Calculated properties

SrSnO3 (space group P21/m) | DFT-r2SCAN | volume: 16.7 Å³/atom; vs measured: SrSnO3 (Pnma): volume = 13.13 Å³/atom (diffraction)
cubic CoNiZnGa (space group F-43m, #216) | DFT-r2SCAN | volume: 11.8 Å³/atom
monoclinic Mo2Zn2Al7 (space group C2/m, #12) | DFT-r2SCAN | volume: 15.7 Å³/atom
CsAlH5As3O12 (space group Cc) | DFT-r2SCAN | volume: 11.8 Å³/atom; vs measured: volume = 11.69 Å³/atom (293 K, diffraction)
C14H32Br6P2Se (space group P-1) | r2SCAN+rVV10 | volume: 11.1 Å³/atom
YSc2MgPt4 (space group R-3m) | DFT-r2SCAN | volume: 18.3 Å³/atom
hexagonal InCr3Te3 (space group P63/m, #176) | DFT-r2SCAN | volume: 26.0 Å³/atom
triclinic CuP4S3Br (space group P-1, #2) | r2SCAN+rVV10 | volume: 23.4 Å³/atom
MgNiSiO4 olivine | r2SCAN+U | volume: 10.3 Å³/atom
double perovskite Sr2LuIrO6 | DFT-r2SCAN | volume: 13.4 Å³/atom
cubic Ba2PdAmO6 (space group Fm-3m, #225) | DFT-r2SCAN | volume: 14.6 Å³/atom
CsPb2NpO6 (space group R3) | DFT-r2SCAN | volume: 20.4 Å³/atom
orthorhombic Cs4AuF (space group Cmcm, #63) | DFT-r2SCAN | volume: 68.5 Å³/atom
monoclinic Pt2AgGe4 (space group C2/m, #12) | DFT-r2SCAN | volume: 18.6 Å³/atom
hexagonal LaMn2Al9 (space group P6/mmm, #191) | DFT-r2SCAN | volume: 17.9 Å³/atom
Zr3IrGa3 (space group Cmcm) | DFT-r2SCAN | volume: 18.1 Å³/atom